Simulation summary

1. Re2AlSi3 [P4mm]: r2SCAN meta-GGA average volume per atom 13 A^3/atom
2. γ-molybdenum monocarbide(21-30) slab [P-6m2]: r2SCAN meta-GGA E_surf 3.6 J/m²
3. Cs2HgSe2 [I4/mmm]: HSE06 hybrid DFT a-axis lattice thermal conductivity at room temperature (BTE, HSE06) 0.67 W/m·K, κph,b (300 K, HSE06 BTE) 0.67 W/m·K, lattice thermal conductivity along the c axis at room temperature (BTE, HSE06) 0.61 W/m·K, phonon mean free path at 50% cumulative lattice thermal conductivity at room temperature (BTE, HSE06) 11.0 nm, HSE06-BTE average κ_lat at room temperature with no isotope scattering 0.65 W/m·K, 4-phonon scattering normalised by total scattering for heat-transporting modes at room temperature (phonon Boltzmann equation, HSE06 hybrid DFT) 25.5 %
4. ScCrMn [Amm2]: r2SCAN meta-GGA maximum magnetic moment on an individual atom 3.61 μB, spontaneous magnetization 0.00 T, magnitude of the spin polarisation P at the Fermi energy 0.00 %
5. elpasolite Cs2NaTbCl6: r2SCAN+rVV10 shear modulus of elasticity 14 GPa, Young's modulus (Y) 36 GPa
6. SrAl2S4 [R-3m]: HSE06 hybrid DFT theoretical energy gap 2.5 eV
7. Ca2VO4 [Fd-3m]: HSE06 with independent particles, at long wavelengths long-wavelength birefringence in the independent-particle approximation with HSE06 bands 0.005, HSE06 independent-particle refractive index in the long-wavelength limit 1.89
8. Sr3GeBr2 [C2/m], temperature: 300: r2SCAN meta-GGA lattice contribution to the c-axis thermal conductivity at room temperature from Boltzmann transport theory at the r2SCAN level 0.49 W/m·K
9. ZrAsTe [Immm], temperature: 600: r2SCAN+rVV10 (remark: without scattering by electrons; metallic, and in good metals electrons carry most of the heat; the lattice part leaves out scattering by electrons, so may be too high) largest principal value of the r2SCAN BTE lattice thermal conductivity tensor at 600 K 7.38 W/m·K, isotopically pure average lattice thermal conductivity at 600 K (r2SCAN, BTE) 5.16 W/m·K, a-axis lattice thermal conductivity at 600 K (r2SCAN, phonon BTE) 7.38 W/m·K, b-axis κl at T = 600 K obtained by solving the BTE with the r²SCAN functional 3.58 W/m·K, lattice contribution to the c-axis thermal conductivity at 600 K from Boltzmann transport theory at the r2SCAN level 4.27 W/m·K
10. NbAu [P4/nmm], (102) surface: r2SCAN meta-GGA work function 4.3 eV
11. Cd5Te4S [I-4], temperature: 300: Boltzmann equation in the hybrid HSE06 directionally averaged HSE06 κL at room temperature 4.8 W/m·K, phonon thermal conductivity κph in the direction where it is lowest, from the Boltzmann equation with HSE06 at room temperature 4.45 W/m·K, κL anisotropy (max/min) at room temperature from the HSE06 phonon BTE 1.14, average phonon linewidth as a percentage of frequency at room temperature from a BTE calculation at the HSE06 level 1.94 %, HSE06 BTE fraction of phonon thermal conductivity arising from intermode tunneling at room temperature 2.00 %
12. La4Bi2O9 [P1]: r2SCANh average volume per atom 20 A^3/atom
13. Cd2GeS4 [I-42m]: r2SCAN+rVV10 formation energy -0.6 eV/atom
14. ScGe2 [Cmcm], (061) surface: DFT-LDA E_surf 1.3 J/m²
15. CaLu2O4 [Fd-3m]: HSE06 hybrid DFT average volume per atom 15 A^3/atom; vs measured: CaLu2O4 (Pnma): volume = 13.29 Å³/atom (diffraction)
16. MgAl2GeN4 [Pmn21], temperature: 300: Boltzmann equation in r2SCAN r2SCAN direction-averaged lattice thermal conductivity κL at room temperature 88.4 W/m·K, smallest principal value of the lattice thermal conductivity tensor at room temperature from the Boltzmann transport equation with r²SCAN 83.56 W/m·K, max/min LTC anisotropy at room temperature (DFT-r2SCAN + BTE) 1.10, r2SCAN BTE mode-averaged phonon linewidth normalized by frequency at room temperature 0.30 %, proportion of κL due to wave-like phonon tunnelling at room temperature (Boltzmann equation, r2SCAN) 0.26 %
17. Ga4GeBi2Te [I-42m]: r2SCAN+rVV10 total magnetic moment per atom 0.0 μB per atom
18. Ag2HgSnTe4 [I-42m]: r2SCAN+rVV10 formation energy -0.1 eV/atom
19. Zr4Pt2N [Fd-3m]: r2SCAN meta-GGA shear modulus of elasticity 77 GPa, Young's modulus (Y) 203 GPa
20. MnTiO3 [R3c]: Boltzmann equation in r2SCAN+U (remark: without scattering by spins) κL,max/κL,min at room temperature from the r²SCAN+U phonon BTE 1.02, smallest principal value of the r2SCAN+U lattice thermal conductivity tensor at room temperature 7.40 W/m·K, directionally averaged κL at room temperature (BTE, r2SCAN+U) 7.50 W/m·K
21. La2NiSb(102) slab [Pnma]: r2SCAN meta-GGA E_surf 0.9 J/m²
22. barium antimonate (BaSb2O6) [P-31m], gap: HSE06, wavelength: 589, thickness: 500: an independent-particle absorption spectrum (r2SCAN, shifted to HSE06's gap) theoretical optical absorption edge minus bandgap 0.50 eV, refractive index at a wavelength of 589 nm 1.80, birefringence at 589 nm 0.031
23. zinc-blende cadmium sulfide: HSE06 hybrid DFT theoretical smallest valence-to-conduction band separation at the same k-point 2.10 eV, ρ_calc 4.70 g/cm³, formation energy with respect to competing phases -429 meV atom⁻¹; vs measured: band gap = 2.42 eV (sphalerite, 298 K), density = 4.82 g/cm³ (cubic)
24. HfPtSi [Pnma]: r2SCAN meta-GGA formation energy -1.2 eV/atom
25. CaAuP [P6_3/mmc]: r2SCAN meta-GGA formation energy -1.0 eV/atom
26. BeP2N4 [Fd-3m]: a calculation of effective masses (r2SCAN on HSE06's structure, without spin-orbit coupling) magnitude of the exchange splitting of the conduction band edge 0.00 eV, splitting between the lowest and next conduction bands at the conduction band minimum 0.00 eV, minimum energy spacing between the highest and second-highest valence bands near the band edge 0.15 eV, mh* along the lightest direction 0.82 m_e, largest principal effective mass of holes 0.82 m_e, abs(Ev↑ − Ev↓) 0.00 eV
27. Pd2Te(131) slab [Cmc2_1]: r2SCAN meta-GGA E_surf 0.6 J/m²
28. LaNi4P3 [P4/mmm]: DFT (PBEsol) total magnetic moment per atom 0.0 μB per atom
29. Ba10Ge7O3 [P-6m2], (10-11) surface: r2SCAN meta-GGA E_surf 0.6 J/m²
30. BaZn3Al2 [P6/mmm]: r2SCAN meta-GGA total magnetic moment per atom 0.0 μB per atom
31. CaNiGe2O6 [C2/c]: HSE06 hybrid DFT (remark: without scattering by spins) a-axis lattice thermal conductivity at room temperature (BTE, HSE06) 4.41 W/m·K, κph,b (300 K, HSE06 BTE) 3.80 W/m·K, lattice thermal conductivity along the c axis at room temperature (BTE, HSE06) 6.26 W/m·K, HSE06-BTE average κ_lat at room temperature with no isotope scattering 4.93 W/m·K, lattice thermal conductivity (LTC) along the highest-LTC direction, HSE06-BTE, 300 K 6.48 W/m·K
32. SrRh4Si3 [P2_1/m], start: r²SCAN: G0W0@r2SCAN τe at 2 eV (G₀W₀) 7.8 fs, single-shot GW inelastic MFP of excited electrons at 2 eV 2.9 nm, G0W0 hole lifetime at 2 eV 5.9 fs, inelastic mean free path (IMFP) of 2 eV holes from G₀W₀ 0.8 nm, single-shot GW inelastic MFP of excited electrons at 5 eV 0.9 nm